DFT results

Formula, Space group, Method, Atomic volume [Å³ per atom], observed
Nb2CAs MAX phase, -, r2SCAN, 14.4, -
NaRe2ON3, Pm, r2SCAN, 12.0, -
NaAu2Sn, P63/mmc, r2SCAN, 21.2, -
LaScTa2N5, Cmcm, PBE, 12.4, -
AlCrVS4, Imma, r2SCAN, 18.0, -
Fe6SiP2, P-62m, PBE, 11.4, -
PrCoGe, I4_1md, PBE, 20.6, PrCoGe (P4/nmm): volume 19.67 Å³/atom (diffraction)
TlAgCu2F6, P4/nbm, r2SCAN, 13.3, -